formula & space group & case & functional & remark & result & measured \\
\hline
willemite-II silicon nitride & - & under biaxial strain of +3% in the (001) plane, other dimensions fixed & vdW-DF-C09 & - & calculated direct band gap 3.797 eV & unstrained Si3N4 (cubic spinel, Fd-3m): band gap = 4.8 eV (powder, soft X-ray absorption and emission spectroscopy) \\
LiMgP & P4/nmm & - & PBEsol & - & bulk elastic modulus 60 GPa & - \\
WMoS2Se2 & - & isolated sheet, uniaxial Δa/a0 = +1.6%, with a the shortest lattice vector & PBE & - & lowest zone-centre optic mode frequency (negative when imaginary) 113.3 cm⁻¹ & - \\
ruthenium dioxide & P42/mnm & - & MACE-MPA-0 (machine-learned potential) & - & cell volume per atom 11.0 A^3/atom & volume = 10.45 Å³/atom (diffraction) \\
MgPbAl4O8 & F-43m & cell parameters taken from MgCdAl4O8 & MACE-MPA-0 (machine-learned potential) & - & bulk elastic modulus 209 GPa & - \\
Cu2ScGaO4 & P-3m1 & - & PBE & without LO-TO splitting & top zone-centre optical mode 713 cm⁻¹ & - \\
FePtNi3 & I4mm & +1% biaxial strain in the (001) plane & EAM (force field) & - & cell volume per atom 11.5 A^3/atom & - \\
AgCu5Cl6 & P3m1 & [11-20] axis strained by +1.5%, remaining dimensions unchanged & GFN1-xTB (tight binding) & - & calculated E_gap 1.45 eV & - \\
Zn2NiO3 & P-3m1 & -1% biaxial strain in the (0001) plane & rigid-ion Morse (force field) & - & cell volume per atom 9.0 A^3/atom & - \\
diamond-cubic silicon & Fd-3m & at p = 10 GPa & PBE & - & theoretical density 2.493 g/cm^3; average distance from each atom to its closest neighbor 2.299 Å; shortest Si–X distance (X any atom) 2.299 Å & Si (Fd-3m) at ambient pressure: density = 2.3 g/cm³ (298 K, rounded value) \\
Mn2SSe & P4mm & +1.5% biaxial strain in the (001) plane, other dimensions held & LDA & - & magnetic moment 0.00 μB/atom & - \\
FeAgSnSb & Pmn21 & - & r2SCAN & - & density of states within about 0.2 eV of the Fermi energy 0.539 states/eV per atom; near-EF spin polarization -26.43 %; maximum local spin moment 2.742 μ_B & - \\
FeNiB2 & I-4m2 & - & PBEsol & - & density of states within about 0.4 eV of the Fermi energy 0.555 states/eV per atom; near-EF spin polarization -40.28 %; maximum local spin moment 0.968 μ_B & - \\
ScAlN2 & P4/mmm & under biaxial strain of +1.6% in the (110) plane, other dimensions fixed & GW (G0W0@PBEsol) & - & calculated E_gap 1.90 eV & - \\
SnGe2SiO8 & Pm & [010] axis strained by -4.5%, remaining dimensions unchanged & rSCAN & - & harmonic mean of the directional hole effective masses 1.364 m_e & - \\
Sr2HfRuO6 & C2/m & - & PBE & - & lattice parameter a 9.866 Å; unit cell dimension b 5.698 Å; c lattice constant 5.736 Å; theoretical density 6.959 g/cm^3; average distance from each atom to its closest neighbor 2.124 Å; β angle of the conventional unit cell 125.4 ° & - \\